Q: What does DFT-LDA give for rock-salt LaSe (space group Fm-3m)?
A: The volume is 26.8 Å³ per atom.
Measurements on it find a volume of 27.82 Å³/atom (diffraction).

Q: What does EAM (force field) give for Ta₃Ti (space group Cmmm)?
A: The volume is 18.0 Å³ per atom.

Q: What does GGA-PBE give for CoNa₂O₄Ru (space group C2/m)?
A: The volume is 10.8 Å³ per atom.

Q: What does r²SCAN give for GeLi₂O₃ (space group Cmc2₁)?
A: The volume is 10.6 Å³ per atom.
When it is measured, the volume is 10.66 Å³/atom (diffraction).

Q: What does GGA-PBEsol give for WSnS4 (space group Imma)?
A: The volume is 22.3 Å³ per atom.

Task: estimate the PET-OMat-S (machine-learned potential) result for ordered ZrSi₁.₅Ge₀.₅ (space group C2).
Answer: volume 17.2 Å³ per atom

Q: What does GGA-PBEsol give for Fe3W (space group Fm-3m)?
A: The volume is 12.0 Å³ per atom.

Q: What does CHGNet 0.3.0 (machine-learned potential) give for α-Ti (space group P63/mmc)?
A: The volume is 17.4 Å³ per atom.
As measured, Ti (P63/mmc) has a volume of 17.64 Å³/atom (diffraction).

Q: What does GGA-PBE give for ordered CdTe₀.₅Se₀.₅ (space group P4̄m2)?
A: The volume is 33.0 Å³ per atom.

Task: estimate the PET-MAD-S 1.6 (machine-learned potential) result for C₂Ge₂Pb₃Sn (space group R3m).
Answer: volume 23.2 Å³ per atom

Q: What does GGA-PBEsol give for orthorhombic-I O₂Zr?
A: The volume is 11.7 Å³ per atom.
Experiment gives O2Zr (P21/c) a volume of 11.74 Å³/atom (diffraction).

Task: estimate the MACE-MPA-0 (machine-learned potential) result for monoclinic GaInO₃.
Answer: volume 12.9 Å³ per atom
Measurements on GaInO3 (P63/mmc) find a volume of 11.42 Å³/atom (diffraction).

Q: What does GGA-PBE give for K2TaNbO6 (space group Fm-3m)?
A: The volume is 13.1 Å³ per atom.

Task: estimate the PBE+D3(BJ) result for ordered GaTe₀.₅Se₀.₅ (space group P3̄m1).
Answer: volume 27.3 Å³ per atom

Q: What does GGA-PBE give for AgCl₆Cs₂In double perovskite (space group Fm3̄m)?
A: The volume is 30.2 Å³ per atom.
In experiments on it, the volume is 28.68 Å³/atom (213 K, diffraction).

Q: What does GGA-PBEsol give for ordered Cd₀.₇₅Zn₀.₂₅Te₀.₇₅Se₀.₂₅ (space group R3m)?
A: The volume is 31.4 Å³ per atom.